Computed values

Calculations on a neutral Ge vacancy ($\mathrm{V_{Ge}}$) (site 1 of 2) in Pt$_2$GeSi (space group Pmc2$_1$) (32-atom host supercell, chemical potentials taken from the elemental phases) with PBEsol yield a formation energy of 1.18 eV. Calculations on a neutral Ga vacancy (3-fold site) in Ga2Al4N3P3 (space group Cm) (24-atom cell) with DD-RSH-CAM (remark: doubtful) yield a computed widest gap near the Fermi level of 0.644 eV and a net spin moment of the cell of 1 μB. Experiment gives LiMnO2 (Pmmn) an ordered moment of 3.69 μB (for Mn, 11 K, neutron powder diffraction). With PBEsol+SOC, we obtain for LiMnO$_2$ (lithium manganese(III) oxide) (space group Fddd) a largest spin moment on one atom of 3.442 μB and a largest orbital moment on one atom, in size of 0.001 μB. With PBEsol, we obtain for a neutral Sn-on-Fe antisite in FeCoSn4 (space group I422) (24-atom cell) a density of states within about 0.4 eV of the Fermi level of 0.604 states/eV per atom, a spin polarisation near the Fermi level of -3.88 % and a largest spin moment on one atom of 0.277 μB. Calculations on a (010)-oriented Rh$_2$B surface (space group Pnma) (d$_{slab}$ = 7.5 Å) with HSE06 yield a density of states within about 0.2 eV of the Fermi level of 0.621 states/eV per atom. With HSE06, we obtain for a (010)-oriented TiMo$_8$ surface (space group C2/m) (d$_{slab}$ = 4.4 Å) (remark: doubtful: it includes the strain energy of another functional's geometry) a surface energy of 3.07 J/m2. Calculations on In3Ga3PAs5 (space group P1) with r2SCAN yield a mean electron effective mass of 0.04 m_e. Calculations on Ga$_2$InB$_3$AsSb$_5$ (space group Pmm2) with PBEsol yield a volume of 22.8 Å³/atom. With HSE06, we obtain for neutral antisite Mn on the Hf sublattice ($\mathrm{Mn_{Hf}}$) in MnHfF$_6$ (space group Fm$\bar{3}$m) (32-atom host supercell) a computed gap between filled and empty levels of 1.962 eV, a net spin moment of the cell of 23 μB and a largest spin moment on one atom of 4.479 μB. Calculations on Ga$_4$SeS$_3$ (space group Cm) with HSE06+D3(BJ) yield a bulk modulus of 40 GPa. When Fe2CoGe (F-43m) is measured, a = 5.78 Å (polycrystal, 295 K, X-ray diffraction). Calculations on inverse Heusler Fe$_2$CoGe with PBEsol yield a lattice constant a of 5.632 Å, a density of 9.046 g/cm³, a mean distance to the nearest neighbour of 2.439 Å and a mean distance from Ge to its 8 nearest neighbours of 2.439 Å. Calculations on K substituting for Sc in wolframite-type ScTaO4 (space group P2/c) (1 in 8) with HSE06 yield a computed widest gap near the Fermi level of 3.033 eV, a computed gap between filled and empty levels of 2.500 eV, a net spin moment of the cell of 2 μB and a largest spin moment on one atom of 0.478 μB. With PBEsol, we obtain for a neutral He interstitial ($\mathrm{He_{i}}$) in Cs$_2$NaFeBr$_6$ (space group I4/mmm) (30-atom host supercell) (remark: not the ground state) a largest shift of a host atom of 0.165 Å. Calculations on a substitutional Sn impurity at the Si site ($\mathrm{Sn_{Si}}$) (8-fold site) in Sr$_3$Si$_5$ (space group P31m) (1 of 15 replaced) with r²SCAN+D3(BJ)-ATM yield a density of states within about 0.4 eV of the Fermi level of 0.291 states/eV per atom. Calculations on a (100)-oriented MgCo$_2$B$_2$ surface (space group I4/mmm) (d$_{slab}$ = 6.9 Å) with AM05 yield a work function of 4.06 eV. With HSE06, we obtain for a (100)-oriented surface of RbK2OsO4 (rubidium potassium osmium oxide) (space group I-4m2, no. 119) (9.5 Å thin film) an ionization energy of 4.35 eV.